* B1 CdS, +0.5% biaxial strain in the (110) plane: rVV10 (remark: without LO-TO splitting) highest zone-center phonon frequency 124 cm⁻¹ [expt.: CdS (F-43m): highest zone-centre phonon 246 cm⁻¹ (film, 4.1 nm, 100 K, in situ resonant Raman)]